Compound; Space group; Case; Functional; Mean atomic volume [Å^3/atom]; experiment
ordered Si0.5Ge0.5; Cm, No. 8; under 3 GPa; GFN1-xTB (tight binding); 22.3; -
Ge3C; P3m1; -1.6% biaxial strain in the (10-10) plane; PBEsol; 16.6; -
Hf4InPtN2; P-6m2, No. 187; -; HSE06; 16.0; -
Hf4AsC2S; P-6m2, No. 187; -; HSE06; 15.3; -
RuRh4Al5; P4/mmm, No. 123; -; PBEsol; 13.1; -
Mg3BeSe2Te2; R3m, No. 160; -; PBEsol; 26.8; -
10H-ZnS; -; (11-20)-plane biaxial strain: -0.75%; Stillinger-Weber (force field); 19.6; unstrained ZnS (10-layer polytype, P63mc): volume 19.76 Å³/atom (diffraction)
Zr3S2Se4; P-3m1; -; rVV10; 25.0; -